TPSS predicts that HfVO4 (space group P-4m2) has a magnetization M of 0.17 μB/atom.

r2SCAN meta-GGA gives MnFe3Pd2Ni2 (space group P4mm) a magnetization M of 1.89 μB/atom.

GGA-PBEsol predicts that Cu5FeSe6 (space group P3m1) (-3% biaxial strain in the (0001) plane) has a magnetization M of 0.00 μB/atom.

GGA-PBE predicts that V3WO8 (space group P2/m) has a magnetization M of 0.35 μB/atom.

GGA-PBE predicts that Cr4GeS8 (space group F-43m) (on the lattice of V4GeS8) has a magnetization M of 0.85 μB/atom.

GGA-PBEsol predicts that weberite-type Na2NiAlF7 (+3.6% shear strain between [100] and [001]) has a magnetization M of 0.18 μB/atom. In experiments on unstrained Na2NiAlF7 (Imma), the saturation moment per atom is 0.00755 μB (spontaneous moment, extrapolated to 0 K, magnetisation).

GGA-PBEsol gives sigma-Ni2P2O7 (remark: not the ground state) a magnetization M of 0.36 μB/atom.

r2SCAN meta-GGA gives CoIrNiAl (space group Pmmm) a magnetization M of 0.59 μB/atom.

GGA-PBE gives La11CrNi3Ge6 (space group Cm) a magnetization M of 0.16 μB/atom.

DFT-LDA gives V2S3Te (space group Imm2) (on the lattice of Mo2S3Te) a magnetization M of 0.14 μB/atom.

r2SCAN meta-GGA predicts that FeHg3OF6 (space group P63mc) has a magnetization M of 0.00 μB/atom.

PBEsol0 gives orthorhombic PVO4 (space group Cmcm) (-1.2% uniaxial strain along [100]) (remark: not the ground state) a magnetization M of 0.33 μB/atom.

LDA+U predicts that Li2MgMn3O8 (space group R-3m) has a magnetization M of 0.64 μB/atom. In the lab, Li2MgMn3O8 (P4332) shows a net moment of 0.643 μB/atom (roughly, at 1.8 K, by magnetisation measurements, on a polycrystal).

DFT-LDA predicts that Co2RuSi (space group Fm-3m) has a magnetization M of 0.79 μB/atom.

GGA-PBEsol predicts that CoNiCu (space group P3m1) (-2% uniaxial strain along [1-100]) has a magnetization M of 0.73 μB/atom.

GGA-PBEsol gives NaFe2O3 (space group P-3m1) (remark: not the ground state) a magnetization M of 1.50 μB/atom.

r2SCAN meta-GGA gives Li2FeO3 (space group Cmc21) a magnetization M of 0.00 μB/atom.

vdW-DF2 predicts that Ni4TiSiO8 (space group F-43m) has a magnetization M of 0.57 μB/atom.

GGA-PBEsol predicts that FeTe (space group P63/mmc) (on the lattice of MnTe) has a magnetization M of 0.00 μB/atom.

GGA-PBE predicts that Mo3ReS5Se3 (space group P3m1) (+1.6% biaxial strain in the (0001) plane, other dimensions held) has a magnetization M of 0.04 μB/atom.

LAK gives Fe2Co3Pd3 (space group P-4m2) a magnetization M of 1.58 μB/atom.

GGA-PBEsol predicts that K4PtNi (space group R-3m) has a magnetization M of 0.01 μB/atom.

r2SCAN meta-GGA gives Cs2VW5O18 (space group Cmmm) a magnetization M of 0.03 μB/atom.

optB86b-vdW predicts that WVS2Se2 (space group P3m1) (at 1.5 GPa) has a magnetization M of 0.13 μB/atom.